C7H8Cl2O4 in C2, at 4 GPa by HSE06+D3 -> lattice constant a 13.56 Å, lattice constant b 8.458 Å, lattice constant c 9.171 Å, density 1.921 g/cm³, mean distance to the nearest neighbour 1.213 Å, shortest distance from Cl to its first shell of neighbours 1.734 Å [observed: C7H8Cl2O4 (C2): a = 14.253, b = 8.979, c = 9.711 Å (single crystal, 100 K, single-crystal X-ray diffraction, on the paper's own axes)]
NiFe in Pm-3m, #221 by PBEsol -> lattice constant a 2.808 Å, density 8.591 g/cm³, mean distance to the nearest neighbour 2.432 Å [observed: NiFe (tetrataenite, P4/mmm): density = 8.275 g/cm³ (calculated from cell)]
MgHgZn2Te4 in Amm2, #38, under biaxial strain of -2% in the (010) plane by HSE06 -> lattice constant a 4.375 Å, lattice constant b 9.050 Å, lattice constant c 12.49 Å, density 5.814 g/cm³, mean distance to the nearest neighbour 2.686 Å, shortest distance from Mg to its first shell of neighbours 2.753 Å
ZnCdSn4O6 in Pm, #6 by r²SCAN -> lattice constant a 5.755 Å, lattice constant b 4.068 Å, lattice constant c 9.266 Å, density 5.734 g/cm³, mean distance to the nearest neighbour 2.090 Å, β of the conventional cell 91.94 °
Zn4Si3GeO12 in P-1, #2, under 5 GPa by HSE06 -> lattice constant a 4.829 Å, lattice constant b 4.929 Å, lattice constant c 7.021 Å, density 6.065 g/cm³, mean distance to the nearest neighbour 1.825 Å, shortest distance from O to its first shell of neighbours 1.752 Å
ilmenite LiNbO3, +0.75% axial strain in the [1-100] direction by HSE06 -> lattice constant a 5.219 Å, lattice constant c 14.27 Å, density 4.401 g/cm³, mean distance to the nearest neighbour 1.928 Å, shortest distance from Nb to its first shell of neighbours 1.873 Å, longest distance from Nb to its first shell of neighbours 2.123 Å [observed: unstrained LiNbO3 (R-3): a = 5.212, c = 14.356 Å (diffraction); unstrained LiNbO3 (R3c): density = 4.635 g/cm³ (single crystal, near-stoichiometric composition)]
CoNi3 in Pmmn, #59 by PBEsol -> lattice constant a 3.990 Å, lattice constant b 4.903 Å, lattice constant c 4.255 Å, density 9.377 g/cm³, mean distance to the nearest neighbour 2.439 Å
Ti2Te3 in R-3 by PBEsol -> lattice constant a 6.635 Å, lattice constant c 18.75 Å, density 6.668 g/cm³, mean distance to the nearest neighbour 2.740 Å
FeS2I in C2/m, #12, under biaxial strain of +3% in the (001) plane by PBEsol -> lattice constant a 6.194 Å, lattice constant b 3.581 Å, lattice constant c 7.584 Å, density 5.067 g/cm³, mean distance to the nearest neighbour 2.383 Å, shortest distance from Fe to its first shell of neighbours 2.294 Å
V2Mn4GeSi in P4/mmm, #123, P4/mmm-type order, 33% pairs of dissimilar atoms by r²SCAN -> lattice constant a 4.078 Å, lattice constant c 5.502 Å, density 7.665 g/cm³, mean distance to the nearest neighbour 2.458 Å
C8H10N2O3 in Cc, #9, under 8 GPa by r²SCAN+D3(BJ) -> lattice constant a 13.02 Å, lattice constant b 7.699 Å, lattice constant c 6.992 Å, density 1.875 g/cm³, mean distance to the nearest neighbour 1.130 Å, shortest distance from N to its first shell of neighbours 1.025 Å [observed: C8H10N2O3 (Cc): a = 14.15, b = 9.285, c = 8.108 Å (single crystal, 223 K, single-crystal X-ray diffraction, on the paper's own axes)]
V2MoSi in Ama2, #40 by r²SCAN -> lattice constant a 4.729 Å, lattice constant b 6.729 Å, lattice constant c 6.735 Å, density 7.002 g/cm³, mean distance to the nearest neighbour 2.432 Å